Task: estimate the hybrid DFT (HSE06) result for orthorhombic Ag<sub>3</sub>AuS<sub>2</sub> [No. 72].
Answer: calculated smallest valence-to-conduction band gap at the same k-point 2.178 eV

Task: estimate the hybrid DFT (HSE06) result for a neutral Rh monovacancy (VRh) in orthorhombic RhSi<sub>2</sub> [No. 64] (Si-rich limit, 48-atom supercell) (remark: doubtful: it includes the strain energy of another functional's geometry).
Answer: defect formation enthalpy ΔH<sub>f</sub> 1.60 eV

Q: What does PBEsol+DMFT give for PtNiSb4 [P2/m]?
A: The largest persistent d-electron local moment in the paramagnet is 0.052 Bohr magnetons and the largest instantaneous d-shell magnetic moment is 0.987 Bohr magnetons.

Q: What does DFT-PBEsol give for a (110) slab of tetragonal Ga<sub>8</sub>Sn [No. 139] (film 12.3 angstroms in thickness)?
A: The WF is 4.30 eV.

Task: estimate the r²SCAN+rVV10 result for a (110) slab of monoclinic Sc<sub>5</sub>Fe [No. 12] (film 12.2 angstroms in thickness).
Answer: DOS near E<sub>F</sub> (about ±0.2 eV) 1.303 states/eV per atom

Task: estimate the DFT (LDA) result for a (010) slab of monoclinic VMoAs<sub>4</sub> [No. 8] (film 6.5 angstroms in thickness).
Answer: DOS near E<sub>F</sub> (about ±0.2 eV) 0.474 states/eV per atom

Task: estimate the BEEF-vdW result for a (100) slab of orthorhombic CaAg<sub>2</sub>GeS<sub>4</sub> [No. 23] (film 13.5 angstroms in thickness) (remark: doubtful: it includes the strain energy of another functional's geometry).
Answer: E<sub>surf</sub> 0.14 J m⁻²

Task: estimate the SG4 result for tetragonal Mg<sub>3</sub>La<sub>4</sub>Ge [No. 123].
Answer: DOS near E<sub>F</sub> (about ±0.4 eV) 0.949 states/eV per atom

Task: estimate the hybrid DFT (HSE06) result for S substituting for O in Na3WO4Cl [P4/nmm] (1 in 16).
Answer: lattice parameter along the a axis 7.631 Å, lattice constant c 5.414 Å, mean dopant–nearest-neighbour distance 2.198 Å and volume change per atom 3.910 %

Task: estimate the hybrid DFT (HSE06) result for Mn at the Ni position (MnNi) in cubic TiRuNiAl [No. 216] (1-in-8 replacement).
Answer: DOS near E<sub>F</sub> (about ±0.4 eV) 0.413 states/eV per atom

Q: What does DFT-PBEsol give for a (11-20) slab of trigonal SrAg<sub>2</sub>SeTe [No. 156] (film 4.5 angstroms in thickness)?
A: The ionization energy is 4.60 eV.

Q: What does r²SCAN+D3(BJ)-ATM+SOC give for Zn substituting for Mg in BaCa2Mg [P4/mmm] (1 in 8)?
A: The DOS near E<sub>F</sub> (about ±0.4 eV) is 1.129 states/eV per atom.

Q: What does DFT-PBEsol give for a (010) slab of orthorhombic HfZr<sub>2</sub>TiN<sub>2</sub> [No. 38] (film 11.4 angstroms in thickness)?
A: The mean distance to the closest neighbouring atom is 2.153 Å, the height difference between the highest and lowest nuclei in the film is 10.43 Å and the shortest nearest-neighbor distance is 2.078 Å.

Task: estimate the vdW-DF-cx result for a neutral Zn monovacancy (VZn) (9-fold site) in triclinic Y<sub>3</sub>Zn<sub>4</sub>Al<sub>7</sub> [No. 2] (28-atom cell, μ<sub>i</sub> = μ<sub>i</sub>(pure element)) (remark: doubtful: it includes the strain energy of another functional's geometry).
Answer: defect formation enthalpy ΔH<sub>f</sub> 1.19 eV

Task: estimate the DFT-PBEsol result for a (100) slab of orthorhombic Ra<sub>2</sub>PdO<sub>3</sub> [No. 71] (film 7.9 angstroms in thickness).
Answer: E<sub>surf</sub> 0.86 J m⁻²

Q: What does DFT (LDA) give for orthorhombic USeTe [No. 62]?
A: The net magnetization is 0.67 μB/atom.
In the lab, USeTe (Pnma) shows a saturation moment per atom of 0.3 μB (PbCl2 type).

Task: estimate the DFT (r2SCAN) result for a neutral Y monovacancy (VY) in a sheet of YBr<sub>3</sub> (32-atom simulation cell).
Answer: z<sub>max</sub> − z<sub>min</sub> of the atomic positions 3.340 Å, average outward movement of the atoms coordinating the defect site -0.311 Å and maximum host-atom displacement Δr<sub>max</sub> 0.413 Å

Task: estimate the hybrid DFT (HSE06) result for Zn substituting for Fe in FePdNi2N [P4/mmm] (1 in 6) (remark: doubtful: it includes the strain energy of another functional's geometry).
Answer: substitution energy E<sub>sub</sub> 0.56 eV

Task: estimate the DFT (r2SCAN) result for rhombohedral NpRh<sub>3</sub> [No. 166] (remark: doubtful).
Answer: volume per atom 16.2 Å³/atom
In the lab, NpRh3 (Pm-3m) shows a volume of 16.41 Å³/atom (diffraction).

Q: What does DFT (r2SCAN) give for a neutral vacant Ti site (site 1 of 2) in orthorhombic NbWTi2O8 [Cmm2] (24-atom supercell)?
A: The average outward movement of the atoms coordinating the defect site is 0.151 Å and the maximum host-atom displacement Δr<sub>max</sub> is 0.265 Å.

Task: estimate the DFT (LDA) result for Hg substituting for In in Ti6MnIn2 [P-62m] (1 in 6).
Answer: DOS near E<sub>F</sub> (about ±0.4 eV) 1.254 states/eV per atom

Q: What does DFT-PBEsol give for a (110) slab of monoclinic Pt<sub>4</sub>NiCu<sub>5</sub> [No. 12] (film 10.9 angstroms in thickness)?
A: The WF is 5.17 eV.

Task: estimate the DFT (r2SCAN) result for Zn at the Au position (ZnAu) in rhombohedral BaAu<sub>2</sub>Sn [No. 166] (1-in-16 replacement).
Answer: lattice parameter along the a axis 4.778 Å, lattice constant c 16.96 Å, doped-site bond distance d<sub>avg</sub>, averaged over the 10 nearest neighbours 3.149 Å and volume change per atom 0.002 %

Q: What does BEEF-vdW give for a (010) slab of orthorhombic HfTi<sub>2</sub>GeO<sub>8</sub> [No. 71] (film 9.7 angstroms in thickness)?
A: The calculated smallest valence-to-conduction band gap at the same k-point is 1.537 eV.